First-principles data

According to GGA-PBE, the (11-20) surface of CdY4As4S (space group R3m) (film thickness 4.5 Å) has an IP of 4.9 eV.

According to PBE+D3(BJ), the (100) surface of ordered CdS0.2Se0.8 (space group Imm2) (film thickness 8.7 Å) has an IP of 5.7 eV.

At the r2SCAN+D3(BJ)-ATM level, the (11-20) surface of Ga2BSbAs2 (space group P3m1) (film thickness 5.8 Å) shows an IP of 5.1 eV.

According to GGA-PBEsol, the (100) surface of Ti2CaSrO6 (space group I-42m) (film thickness 10.8 Å) has an IP of 6.3 eV.

At the GGA-PBEsol level, the (10-10) surface of wurtzite zinc sulfide (space group P6_3mc) (film thickness 13.1 Å) shows an IP of 6.0 eV. In experiments on ZnS (phase not stated), the ionisation energy is 7.5 eV (photothreshold).

According to GGA-PBE, the (11-20) surface of In2GaP2Sb (space group P3m1) (8.5 Å film) has an IP of 4.9 eV.

According to GGA-PBEsol, the (11-20) surface of hexagonal zinc telluride (space group P6_3mc) (film thickness 10.9 Å) has an IP of 5.3 eV. Experimentally, ZnTe (F-43m) has an ionisation energy of 5.79 eV.

At the GGA-PBEsol level, the (010) surface of CdMnZnTe3 (space group Imm2) (8.8 Å film) shows an IP of 4.7 eV.

At the GGA-PBE level, the (110) surface of antifluorite sodium sulfide (space group Fm-3m) (film thickness 7.0 Å) shows an IP of 4.4 eV.

According to vdW-DF-C09, C substituting for N in a sheet of BN (1 in 16) has an IP of 5.7 eV.

At the rev-vdW-DF2 level, a sheet of ZrHf2S2Se4 (space group Cm) (N = 2 layers) shows an IP of 5.8 eV.

According to PBE+D3(BJ), a sheet of NbBiS2Se2 (space group Pm) (N = 2 layers) (remark: doubtful) has an IP of 5.5 eV.

At the GGA-PBE level, the (100) surface of Al2GaAs3 (space group I-4m2) (film thickness 4.0 Å) shows an IP of 5.5 eV.

According to PBE+D4, the (11-20) surface of GaIn2As2Sb (space group P3m1) (film thickness 4.3 Å) has an IP of 5.0 eV.

At the PBE+D3(BJ) level, the (100) surface of LaTeF (space group P4/nmm) (film thickness 8.5 Å) shows an IP of 5.0 eV.

According to PBE+D3(BJ), a sheet of Mo3SSe5 (space group Cm) (number of layers: 1) (remark: doubtful) has an IP of 5.3 eV.

According to GGA-PBE, the (110) surface of ordered Sn0.5Ge0.5 (space group F-43m) (H-terminated 4.3 Å slab) has an IP of 4.9 eV.

At the LDA level, the (010) surface of ordered Ga0.4Al0.6P (space group Cm) (film thickness 5.8 Å) shows an IP of 5.7 eV.

According to LDA, a sheet of rhombohedral antimony selenide (space group R-3m) (N = 2 layers) has an IP of 5.2 eV. In the lab, Sb2Se3 (orthorhombic, Pbnm setting, Pnma) shows an ionisation energy of 5.13 eV ((100) face, XPS valence band edge and secondary electron cut-off).

At the HSE06@PBE level, a sheet of LiNH2O3 (space group P2_1/c) (number of layers: 1) shows an IP of 7.5 eV.

According to HSE06@PBE, a sheet of Janus SnSSe (N = 5 layers) (remark: doubtful) has an IP of 6.8 eV.

At the LDA+U level, the (001) surface of titanium dioxide-II (film thickness 9.8 Å) shows an IP of 7.1 eV. When TiO2 (P42/mnm) is measured, the ionisation energy is 7.36 eV (single crystal, (001) face, photoelectron spectroscopy).

At the PBE0@PBE level, a sheet of ordered Sn0.5Ge0.5Se (space group Pmc2_1) (N = 3 layers) (remark: doubtful) shows an IP of 5.4 eV.

According to GGA-PBEsol, the (010) surface of GeSi2N4 (space group P2_1/m) (film thickness 6.0 Å) has an IP of 6.2 eV.

According to HSE06@PBE, a sheet of Sn3Se4S2 (space group P-1) (1 layer) has an IP of 6.8 eV.

According to r²SCAN, a (111) film of strontium fluoride (roughly 10 Å in thickness, outermost F sites occupied by Cl) has an IP of 9.0 eV.

At the SCAN level, the (010) surface of cesium triiodide (space group Pnma) (film thickness 10.2 Å) shows an IP of 5.8 eV.

At the GGA-PBEsol level, the (001) surface of ordered Si0.5Ge0.5 (space group Pmma) (H-terminated 22.2 Å slab) shows an IP of 4.5 eV.

At the GGA-PBEsol level, the (010) surface of ZrTiO4 (space group P21/m) (7.2 Å film) shows an IP of 7.1 eV.

At the GGA-PBE level, a sheet of tungsten sulfoselenide (remark: doubtful) shows an IP of 5.1 eV.

According to GGA-PBE, the (001) surface of CaSrGe (space group Pnma) (film thickness 13.8 Å) has an IP of 2.5 eV.

According to HSE, a cadmium dopant on an arsenic site (Cd_As) in a sheet of arsenic triiodide (1/8 substitution) has an IP of 6.6 eV.